First-principles data

Q: What does LDA give for Ga<sub>2</sub>AlP<sub>2</sub>As (I-4m2)?
A: The formation energy is -0.43 eV per atom.

Q: What does HSE06@PBE give for rutile MgF2 (P42/mnm)?
A: The computed band gap is 9.29 eV.
In experiments on it, the optical gap is 11.8 eV (single crystal, approximate one-photon absorption edge).

Q: What does PBEsol give for defect chalcopyrite cadmium gallium selenide?
A: The elastic constant C33 is 53.94 GPa, the elastic constant C44 is 30.20 GPa, the Poisson's ratio (Hill average) is 0.265, the longitudinal speed of sound in a polycrystal is 3.452 km/s, the transverse speed of sound in a polycrystal is 1.952 km/s and the elastic Debye temperature is 220.3 K.

Q: What does PET-OMat-S (machine-learned potential) give for PtCuAl (P3m1)?
A: The volume is 14.3 Å³ per atom.

Task: estimate the AM05 result for InAl2AsSb2 (I-4m2).
Answer: hole mass (harmonic mean over directions) 0.111 m_e

Task: estimate the PBEsol result for cesium zirconium chloride (Fm-3m).
Answer: lowest optical phonon at the zone centre (negative if imaginary) 46.50 cm⁻¹

Q: What does PBEsol give for Cu3Au-type Pt<sub>3</sub>Zn?
A: The lattice constant a is 3.875 Å, the density is 18.57 g/cm³, the mean distance to the nearest neighbour is 2.740 Å and the mean distance from Zn to its 12 nearest neighbours is 2.740 Å.
Experiment gives it a = 3.89 Å (L1_2, stable below about 800 C).

Task: estimate the LAK result for Cr3Si-type Nb<sub>3</sub>Sb.
Answer: computed band gap 0.00 eV
In the lab, it shows a band gap of 0 eV (a metal, no gap).

Q: What does PBEsol on HSE06 bands + SOC give for CaGaSiH (P3m1)?
A: The hole mobility at 300 K (in the basal plane) is 468.2 cm²/(V s), the hole mobility at 300 K (along c) is 329.4 cm²/(V s), the hole mobility at 300 K (in the strained plane, on average) is 468.2 cm²/(V s) and the hole mobility at 300 K (normal to the strained plane) is 329.4 cm²/(V s).

Task: estimate the PBEsol result for ilmenite-type magnesium titanate.
Answer: shear modulus (Hill average) 89.95 GPa, Young's modulus (Hill average) 230.4 GPa, elastic constant C11 331.4 GPa, elastic constant C12 144.7 GPa and elastic constant C13 93.49 GPa

Task: estimate the LDA (VWN) result for AlZrCN (R3m).
Answer: density of states within about 0.2 eV of the Fermi level 0.051 states/eV per atom

Task: estimate the PBEsol result for YNiSb (F-43m) (3 GPa).
Answer: lattice constant a 6.213 Å, density 7.460 g/cm³, mean distance to the nearest neighbour 2.690 Å, shortest distance from Ni to its first shell of neighbours 2.690 Å, longest distance from Ni to its first shell of neighbours 2.690 Å and change in volume -2.725 %
In the lab, YNiSb (F-43m) at ambient pressure shows a = 6.312 Å (diffraction).

Q: What does PBEsol give for HfTaVC<sub>2</sub> (R3m)?
A: The formation energy is -0.62 eV per atom.

Q: What does PBEsol give for magnesium germanium nitride (R3m) (-0.75% (0001) biaxial strain)?
A: The lattice constant a is 3.176 Å, the lattice constant c is 16.25 Å, the density is 4.387 g/cm³, the mean distance to the nearest neighbour is 1.870 Å and the strain normal to the (0001) plane is 0.296 %.
As measured, unstrained MgGeN2 (Pna21) has a density of 4.41 g/cm³ (X-ray density, X-ray powder diffraction).

Q: What does PET-OMat-S (machine-learned potential) give for CuAu-I Ga<sub>0.5</sub>Al<sub>0.5</sub>As?
A: The elastic Debye temperature is 348.1 K.

Task: estimate the PBEsol result for TiTaSi2 (P4/mmm).
Answer: formation energy -0.31 eV per atom

Q: What does r2SCAN give for AgCuGa (P3m1)?
A: The resistivity times mean free path, ρλ (mean over directions) is 7.947 10⁻¹⁶ Ω m², the resistivity times mean free path, ρλ (in the basal plane) is 7.371 10⁻¹⁶ Ω m², the resistivity times mean free path, ρλ (along c) is 9.422 10⁻¹⁶ Ω m², the Poisson's ratio (Hill average) is 0.389, the longitudinal speed of sound in a polycrystal is 3.957 km/s and the transverse speed of sound in a polycrystal is 1.684 km/s.

Q: What does WC give for cubic potassium tantalate (-3.6% (001) biaxial strain)?
A: The electron effective mass is 0.38 electron masses.
In experiments on unstrained KTaO3 (perovskite, Pm-3m), the electron mass is 0.8 m_e (density-of-states, Seebeck coefficient).

Q: What does PW91 give for γ-vanadium dihydride (Fm-3m)?
A: The density of states within about 0.2 eV of the Fermi level is 0.485 states/eV per atom and the mean Fermi velocity is 3.356 10⁵ m/s.

Q: What does HSE06@PBE give for rutile SnO2 (P42/mnm) (+4.5% biaxial strain in the (001) plane, other dimensions held)?
A: The computed smallest direct gap is 1.946 eV.
Experiment gives unstrained SnO2 (P42/mnm) a band gap of 3.59 eV.

Q: What does r2SCAN give for Cu<sub>3</sub>OI (Pm-3m)?
A: The density of states within about 0.2 eV of the Fermi level is 0.177 states/eV per atom.

Q: What does r2SCAN give for NbTi2C3 (P-3m1)?
A: The resistivity times mean free path, ρλ (along c) is 11.59 10⁻¹⁶ Ω m².

Q: What does PBEsol give for hexagonal lithium phosphide?
A: The elastic constant C13 is 3.63 GPa, the elastic constant C33 is 106.3 GPa, the elastic constant C44 is 25.55 GPa, the Poisson's ratio (Hill average) is 0.164, the longitudinal speed of sound in a polycrystal is 7.673 km/s and the transverse speed of sound in a polycrystal is 4.865 km/s.

Task: estimate the r2SCAN result for galena (lead sulfide) (Fm-3m) ((111) in-plane biaxial strain of +3%, no out-of-plane cell relaxation).
Answer: mean distance to the nearest neighbour 3.047 Å, shortest distance from S to its first shell of neighbours 3.047 Å and longest distance from S to its first shell of neighbours 3.047 Å

Task: estimate the revPBE result for antifluorite magnesium stannide (3 GPa).
Answer: volume 25.5 Å³ per atom
In the lab, Mg2Sn (Fm-3m) at ambient pressure shows a volume of 25.73 Å³/atom (diffraction).

Q: What does r2SCAN give for potassium azide (R-3m)?
A: The computed smallest direct gap is 4.978 eV.

Q: What does LAK give for KF (Fm-3m)?
A: The computed band gap is 6.69 eV.
Experimentally, KF (Fm-3m) has a band gap of 10.7 eV (rocksalt).

Q: What does PBEsol give for hcp hafnium (P6<sub>3</sub>/mmc)?
A: The volume is 21.6 Å³ per atom.
Measurements on Hf (P63/mmc) find a volume of 22.38 Å³/atom (diffraction).

Task: estimate the PBEsol result for Hf<sub>2</sub>TiC<sub>3</sub> (Immm) (remark: without LO-TO splitting).
Answer: highest zone-center phonon 684 cm⁻¹

Task: estimate the r2SCAN result for α-beryllium sulfate.
Answer: computed band gap 7.91 eV

Q: What does r2SCAN give for TiTaAl2 (I4/mmm)?
A: The phonon-limited resistivity at 300 K is 16.4 μΩ cm.

Task: estimate the optB88-vdW result for AgPt (P4/mmm) (remark: doubtful: the cell and its end members may not have kept one structure).
Answer: energy of mixing from Pt and Ag in the Fm-3m structure 59.73 meV/atom